{"compound": "CuNaSe", "space_group": "#129", "system": "neutral missing Se atom (VSe), 24-atom supercell", "method": "DFT-HSE06", "calculated largest gap near E_F [eV]": 1.565, "calculated highest occupied to lowest unoccupied eigenvalue gap [eV]": 1.565}
{"compound": "rock-salt lithium chloride", "method": "PBE+D3", "calculated largest gap near E_F [eV]": 6.479, "calculated highest occupied to lowest unoccupied eigenvalue gap [eV]": 6.479, "measured": "band gap = 9.33 eV"}
{"compound": "Al₂GaN₃", "space_group": "#156", "method": "B3LYP", "calculated largest gap near E_F [eV]": 4.759, "calculated highest occupied to lowest unoccupied eigenvalue gap [eV]": 4.759, "measured": "Al2GaN3 (alloy, P63mc): band gap = 4.87 eV (film, optical transmittance and reflectance)"}
{"compound": "Y₂GeI₂", "space_group": "#166", "system": "neutral missing I atom (VI), 35-atom supercell", "method": "PBE+D3(BJ)", "calculated largest gap near E_F [eV]": 0.226, "calculated highest occupied to lowest unoccupied eigenvalue gap [eV]": 0.000}
{"compound": "SnS2", "space_group": "I41/amd", "system": "Se substituting for S, 1 in 16", "method": "GLLB-SC", "calculated largest gap near E_F [eV]": 2.148, "calculated highest occupied to lowest unoccupied eigenvalue gap [eV]": 2.148, "measured": "undoped SnS2 (P-3m1): band gap = 2.28 eV (single crystal, 300 K, indirect, XPS and IPES)"}
{"compound": "Al2SeS", "space_group": "P-6m2", "system": "Br substituting for Se, 1 in 8", "method": "DFT-PBE", "remark": "doubtful: the moment doesn't fit the electron count, so bands are partly filled on this k-mesh", "calculated largest gap near E_F [eV]": 0.746, "calculated highest occupied to lowest unoccupied eigenvalue gap [eV]": 0.000}
{"compound": "Ge₃Si₃N₈", "space_group": "#174", "system": "neutral Si on the Ge site (SiGe), 28-atom supercell", "method": "DFT-PBEsol", "calculated largest gap near E_F [eV]": 3.252, "calculated highest occupied to lowest unoccupied eigenvalue gap [eV]": 3.252}
{"compound": "Ga2InN3", "space_group": "P3m1", "method": "DFT-HSE06", "calculated largest gap near E_F [eV]": 1.610, "calculated highest occupied to lowest unoccupied eigenvalue gap [eV]": 1.610}